Compound, Space group, Case, Functional, Remark, Result, expt.
GaAl₆As₆Sb, R3m, -0.5% biaxial strain in the (0001) plane, GGA-PBE, -, energy relative to the unstrained structure 0.569 meV atom⁻¹; mean in-plane stress σ∥ (positive = tensile) -0.720 GPa, -
Ni₃CuSnP₁₀, R3m, -, GGA-PBE, -, formation enthalpy -0.2 eV/atom, -
B₂NP, P6̄m2, -, GFN1-xTB (tight binding), doubtful: it relaxed to a cell whose proportions differ from the given one's by over 8%, second-order elastic constant C44 3.61 GPa, -
ordered Sn₀.₁Si₀.₄Ge₀.₅, Imm2, +1% biaxial strain in the (001) plane, r²SCAN, -, cell length a 4.034 Å; b 20.19 Å; lattice parameter c 5.614 Å; calculated density 4.315 g/cm^3; mean NN distance 2.427 Å; shortest Si–neighbor distance in the first coordination shell 2.404 Å, -
TePF, P-6m2, -, rev-vdW-DF2, -, cell volume per atom 19 Å³/atom, -
WSSe, R3m, -, GW (G₀W₀@PBE), -, calculated band gap Eg 1.2 eV, "WSSe (R3m): optical gap 1.84 eV (film, 1 layer, photoluminescence band centre)"
ordered ZnS₀.₅Se₀.₅, P3m1, -3% biaxial strain in the (0001) plane, GGA-PBEsol, -, cell volume per atom 20 Å³/atom, -
Pb₄C₃Ge, P3m1, -, rVV10, -, calculated density 8.518 g/cm^3; mean NN distance 2.403 Å; cell length a 3.939 Å; lattice parameter c 13.60 Å; mean first-shell distance ⟨R⟩ for the Pb site 2.378 Å, -
cubic KZnF₃, -, +1% uniaxial strain along [001], PBE+D3, -, energy relative to the unstrained structure 0.372 meV atom⁻¹; stress along the uniaxial loading direction (positive for tension) 0.834 GPa, -
ZnGeTe₂, P4/mmm, -, PET-OMat-S (machine-learned potential), -, formation enthalpy -0.1 eV/atom, -
ordered MoSe₁.₅Te₀.₅, P3m1, +1.2% biaxial strain in the (0001) plane, GW (G₀W₀@LDA), -, calculated band gap Eg 0.9 eV, "MoSe1.5Te0.5 (alloy, P63/mmc): optical gap 1.42 eV (1 layer, photoluminescence peak)"
Ba₂NiWSe₆, Fm3̄m, -, revPBE, -, density of states N(E) averaged over approximately EF ± 0.2 eV 0.663 states/eV per atom, -
ordered CoSe₀.₅S₀.₅, P6̄m2, -, GGA-PBEsol, without LO-TO splitting, highest-frequency Γ mode without LO–TO splitting 265 cm-1, -
Fe₂Co₆NiSi₃, I4/mmm, +2% uniaxial strain along [100], MACE-MPA-0 (machine-learned potential), -, cell volume per atom 11 Å³/atom, -
MgZnSn₂O₆, R3, at 4 GPa, GGA-PBEsol, -, volumetric strain -2.418 %, -
ZrSn₂S₆, C2/m, -2.25% biaxial strain in the (001) plane, GLLB-SC, -, calculated Eg^dir 2.338 eV, -